First-principles data

formula & symmetry & case & lab value & method & remark & result \\
\hline
TiCu₂Al & P2/m, monoclinic & - & - & r2SCAN & - & density of electronic states g(E) within roughly 0.4 eV on either side of the Fermi level 0.787 states/eV per atom \\
Ta₂GaC MAX phase & P6₃/mmc, hexagonal & point defect Sc(Ta), substitution level 1/16 & - & r2SCAN & - & substitution energy E_sub -0.83 eV \\
La₅PSe₄ & I4/mmm, tetragonal & neutral point defect V(Se) (site 1 of 2), periodic cell with 30 atoms & - & r2SCAN & - & density of electronic states g(E) within roughly 0.4 eV on either side of the Fermi level 0.570 states/eV per atom \\
LaRh₂ & P6₃/mmc, hexagonal & - & LaRh2 (Fd-3m): volume 18.49 Å³/atom (diffraction) & PBEsol & - & volume per atom 18.2 Å³ per atom \\
Co₄AgAl₅ & P4/mmm, tetragonal & - & - & PBEsol & - & elastic modulus C33 189.4 GPa; elastic modulus C44 104.7 GPa; Poisson's ratio (Voigt–Reuss–Hill average) 0.283; polycrystalline longitudinal sound velocity 6.502 km s⁻¹; polycrystalline shear wave velocity 3.578 km s⁻¹; Debye temperature Θ_D from the average sound velocity 516.0 K \\
KAgF₃ & Pnma, orthorhombic & - & - & AM05 & - & density of electronic states g(E) within roughly 0.4 eV on either side of the Fermi level 0.288 states/eV per atom \\
wolframite-type ScTaO₄ & - & point defect Hf(Ta), substitution level 1/4 & - & r2SCAN & - & total spin magnetic moment of the cell 1 μB; maximum local spin moment 0.157 μB \\
Ti₃Ge & Cmcm, orthorhombic & (010) surface plane, thickness t = 9.1 Å & - & LDA & - & γ_surf 2.05 J/m² \\
MgFeRhPt & F-43m & Zn substituting for Rh, 1 in 8 & - & PBEsol & - & density of electronic states g(E) within roughly 0.4 eV on either side of the Fermi level 0.870 states/eV per atom; spin polarization P close to the Fermi level -67.85 %; total spin magnetic moment of the cell 31.2 μB; maximum local spin moment 3.218 μB \\
VMoF₆ & R3̄, rhombohedral & - & - & PBEsol+U & - & maximum local spin moment 2.300 μB \\
PtAu₅Cu₆ & Immm, orthorhombic & neutral point defect V(Cu) (next to 7 Au, 4 Cu and 1 Pt), periodic cell with 36 atoms & - & PBEsol & - & density of electronic states g(E) within roughly 0.4 eV on either side of the Fermi level 0.267 states/eV per atom \\
ordered Ge₀.₁₂₅Si₀.₈₇₅ & R3m, rhombohedral & point defect Sb(Si) (site 12 of 14), substitution level 1/42 & - & TM & doubtful: it includes the strain energy of another functional's geometry & substitution energy E_sub 1.00 eV \\
ordered GaP₀.₅Sb₀.₅ & Pmn2₁, orthorhombic & - & - & vdW-DF-C09 & - & calculated E_g 0.00 eV \\
YbRu₂Ge₂ & I4/mmm, tetragonal & (100) surface plane, thickness t = 4.2 Å & - & HSE06 & doubtful: it includes the strain energy of another functional's geometry & γ_surf 1.93 J/m² \\
NiAu₂Sb₆ & P3̄1m, trigonal & - & - & PET-OMat-S (machine-learned potential) & - & lowest optical phonon frequency at Γ (imaginary shown as negative) 55.28 cm⁻¹ \\
HfSeTe & P3m1, trigonal & - & - & HSE12s & - & density of electronic states g(E) within roughly 0.4 eV on either side of the Fermi level 0.115 states/eV per atom \\
BaSiSe₃ & C2/m, monoclinic & - & - & HSE06 & - & E_f -1.28 eV per atom \\
Ca2Ni3GaGe4 & P-4m2 & - & - & vdW-DF3-opt2 & - & density of electronic states g(E) within roughly 0.4 eV on either side of the Fermi level 0.461 states/eV per atom \\
Rb₃OI & P6₃/mmc, hexagonal & - & - & HSE06 & - & calculated minimum direct band gap 2.051 eV \\
Mn₂Ge & P6̄2m, hexagonal & (101̄0) surface plane, thickness t = 16.7 Å & - & PBEsol & - & mean nearest-neighbour distance 2.429 angstrom; separation of the film's two opposite outermost atomic planes 14.98 angstrom; shortest nearest-neighbor distance 2.353 angstrom \\
Y₈C₄Bi & C2/m, monoclinic & neutral point defect Yᵢ, periodic cell with 26 atoms & - & LDA & - & density of electronic states g(E) within roughly 0.4 eV on either side of the Fermi level 0.786 states/eV per atom \\
Zr4PtCu & P4/mmm & Co substituting for Pt, 1 in 4 & - & PBEsol & - & density of electronic states g(E) within roughly 0.4 eV on either side of the Fermi level 0.753 states/eV per atom; spin polarization P close to the Fermi level -2.56 %; total spin magnetic moment of the cell 0.448 μB; maximum local spin moment 0.565 μB \\
FeTi₂Si₂ & P4/mbm, tetragonal & (100) surface plane, thickness t = 9.0 Å & - & PBEsol+DMFT & - & maximum dynamically screened moment of a d shell in the paramagnetic state 1.151 μB; maximum equal-time d-shell moment 2.107 μB; quasiparticle mass enhancement 2.161 \\
CaIn₂PbBr₆ & R3, rhombohedral & neutral point defect V(Br) (site 1 of 2), supercell size: 30 atoms, reference: pure elements & - & r2SCAN & - & E_f 3.29 eV \\